Compound; Symmetry; Case; Functional; Remark; Calculated bandgap energy [eV]; expt.
LiVF4; I41md, no. 109; +3.6% biaxial strain parallel to (100); PBEsol; -; 0.0; -
β-platinum(IV) oxide; -; -2.4% biaxial strain parallel to (001); HSE06@PBE; -; 1.8; PtO2 (P-3m1): band gap 1.8 eV (nanostructure, quoted from Jin et al.)
Zr3SiO8; Pmm2, no. 25; -; PBEsol; -; 2.9; -
CaCd2P2; P-3m1, no. 164; -; HSE06@PBE; -; 1.7; band gap 1.58 eV (powder, photoluminescence)
TaCo3; Pm-3m, no. 221; in the unit cell of TaRu3; LDA; -; 0.0; -
3R-tungsten disulphide; -; at p = 0.5 GPa; GW (G0W0@PBE); -; 1.4; WS2 (3R, R3m) at ambient pressure: optical gap 2.07 eV
AgH2N; I-4, no. 82; -; r2SCAN; -; 0.3; -
Zr2TiC3; Immm, no. 71; -; PBE; -; 0.0; -
MoSeTe; -; two-dimensional (2D) nanosheet, +2.4% equibiaxial in-plane strain; GLLB-SC; -; 1.4; -
bismuth(III) selenide; -; two-dimensional (2D) nanosheet; r2SCAN; -; 1.5; -
In6NAs5; P3m1; -; B3LYP; doubtful: the run may have ended in a false, metastable or unconverged electronic or spin state; 0.4; -
CuIn4; I4/mmm, no. 139; -; r2SCAN; -; 0.0; -
InNaO; P4/mmm, no. 123; -2.4% biaxial strain parallel to (001); r2SCAN; -; 0.0; -
InAlO3; P63/mmc, no. 194; -; GW (G0W0@PBEsol); -; 4.1; -
BaCa2Ti3O9; Cmmm, no. 65; -; revPBE; -; 1.8; -
ordered MoS0.75Te1.25; Pm, no. 6; biaxially strained by +3% in the (001) plane, cell otherwise fixed; vdW-DF-cx; -; 0.0; -
YScIn2N4; Fmmm, no. 69; -; LDA; -; 1.1; -
ordered ZrS1.5Te0.5; Pmn21, no. 31; in the unit cell of Mo2S3Te; r²SCAN+rVV10; -; 0.0; -
Ga4PN3; P-43m, no. 215; -; revPBE+D3(BJ); -; 0.0; -
indium(I) chloride; Cmcm, no. 63; -1.2% [010] uniaxial strain; r2SCAN; -; 0.9; -
ScN; P63mc; on the lattice of InN; HSE06; -; 4.1; unstrained ScN (rock salt, Fm-3m): band gap 1.2 eV (ARPES)
Na2NiTiO4; P2/m, no. 10; biaxially strained by +1.5% in the (100) plane, cell otherwise fixed; HSE06; -; 3.0; -
Al2SSe2; P3m1; at 3 GPa; LDA+SOC; doubtful: the gap is so narrow that the bands may be crossed or inverted; 0.1; -
zinc-blende beryllium selenide; -; -; HSE06@PBE; -; 3.4; band gap 4.2 eV
ordered In0.5GaAl0.5O3; R3, no. 146; -; HSE06@PBE; -; 4.6; -
GaBiO4; P3121, no. 152; -; HSE06@PBE; -; 2.4; -
Pb2YBiO6; P4/mmm, no. 123; in the unit cell of Pb2ScBiO6; PW91; -; 0.0; -
B1 lead(II) telluride; -; -; PBE; -; 0.8; band gap 0.29 eV (NaCl type, at L)
layered hexagonal aluminum nitride; -; -; HSE06@PBE; -; 4.7; AlN (P63mc): band gap 5.9 eV
Ba3ZrHf2O9; P4/mmm; +3% uniaxial strain along [001], other dimensions held; HSE06@PBE; -; 5.1; -
Zr2HfO6; P-3m1, no. 164; at p = 5 GPa; r2SCAN; -; 4.0; -
CaF2-type nickel disilicide; -; +3% biaxial strain parallel to (001); WC; -; 0.0; -